First-principles data

Hg2STe (space group R3m) by GGA-PBEsol → lowest zone-centre optic mode frequency (negative when imaginary) 16.35 cm-1
O8PbSnSrTi2 (space group Cm) by r²SCAN → lowest zone-centre optic mode frequency (negative when imaginary) 63.59 cm-1
BeCdGeTe4 (space group I-4) by GGA-PBEsol → lowest zone-centre optic mode frequency (negative when imaginary) 50.78 cm-1
RuAl7 (space group P4/mmm) by HSE → lowest zone-centre optic mode frequency (negative when imaginary) 84.61 cm-1
Hf2PtSSe3Te2 (space group Cm), (001) in-plane biaxial strain of +3%, no out-of-plane cell relaxation by SevenNet-l3i5+D3(BJ) (machine-learned potential) → lowest zone-centre optic mode frequency (negative when imaginary) 38.69 cm-1
ScInN2 (space group P3m1) by GGA-PBEsol → lowest zone-centre optic mode frequency (negative when imaginary) 121.5 cm-1, relative permittivity εr (electronic contribution, averaged over directions) 6.944, average κL at room temperature 58.44 W/m-K, lattice thermal conductivity κ⊥ (normal to c) at room temperature 67.07 W/m-K, phonon thermal conductivity along the c-axis at room temperature 41.18 W/m-K, lattice thermal conductivity (κxx + κyy + κzz)/3 at room temperature with one isotope per element 58.71 W/m-K
GePbSe8Sn2 (space group P2/m), shear strain of +1.5% between the [100] and [010] directions by rVV10 → lowest zone-centre optic mode frequency (negative when imaginary) -44.62 cm-1
Al2Au4BiSb2Sn3 (space group I-42m) by MACE-MPA-0 (machine-learned potential) → lowest zone-centre optic mode frequency (negative when imaginary) 30.65 cm-1
CuSiO3 (space group Pmma), -1.5% uniaxial strain along [010] by rVV10 (remark: not the ground state) → lowest zone-centre optic mode frequency (negative when imaginary) 49.67 cm-1
SiSn (space group P63mc), under biaxial strain of -1.5% in the (0001) plane by GGA-PBEsol → lowest zone-centre optic mode frequency (negative when imaginary) 34.59 cm-1
MnP-type GeNi by MACE-MPA-0 (machine-learned potential) → lowest zone-centre optic mode frequency (negative when imaginary) 96.12 cm-1
Ge3O4Sn (space group P1), under biaxial strain of +2.25% in the (001) plane by rVV10 → lowest zone-centre optic mode frequency (negative when imaginary) 82.65 cm-1
V2NbMo (space group P4/mmm) by r²SCAN → lowest zone-centre optic mode frequency (negative when imaginary) 116.0 cm-1
HfPt2Se6 (space group R-3) by rVV10 → lowest zone-centre optic mode frequency (negative when imaginary) -48.83 cm-1
Al2AsBi3GaIn (space group Pm), at 1 gigapascals by r²SCAN → lowest zone-centre optic mode frequency (negative when imaginary) 17.90 cm-1
α-PbO2-type GeO2 by GGA-PBEsol → lowest zone-centre optic mode frequency (negative when imaginary) 189.2 cm-1, relative permittivity εr (electronic contribution, averaged over directions) 4.589, long-wavelength index of refraction (isotropic average) 2.142; vs lab value: GeO2 (P42/mnm): electronic permittivity = 4.1 (in the basal plane); GeO2 (amorphous): refractive index = 1.6 (glass)
BaInPtSn2 (space group Imm2), under biaxial strain of -1.6% in the (001) plane by PET-OMAD-S (machine-learned potential) → lowest zone-centre optic mode frequency (negative when imaginary) 48.67 cm-1
AgAu3 (space group Pmm2), at 3 gigapascals by GGA-PBEsol → lowest zone-centre optic mode frequency (negative when imaginary) 49.85 cm-1
Co3TaZn2 (space group P4/mmm) by HSE (remark: doubtful: the cell isn't fully relaxed) → lowest zone-centre optic mode frequency (negative when imaginary) -186.7 cm-1
Hf2N (space group I41/amd), fixed Ti2N cell by r²SCAN → lowest zone-centre optic mode frequency (negative when imaginary) 151.4 cm-1
BNi2 (space group I4/mcm), under biaxial strain of -1% in the (001) plane by HSE → lowest zone-centre optic mode frequency (negative when imaginary) 128.5 cm-1
Br2O4Sr (space group Ccce) by rVV10 → lowest zone-centre optic mode frequency (negative when imaginary) 71.11 cm-1
WPtAg (space group P4/nmm), +2.4% biaxial strain in the (001) plane, other dimensions held by PET-OMat-S (machine-learned potential) → lowest zone-centre optic mode frequency (negative when imaginary) 21.17 cm-1
Ga2InN6Y3 (space group C2/m) by r2SCAN+D3(BJ)-ATM → lowest zone-centre optic mode frequency (negative when imaginary) -309.9 cm-1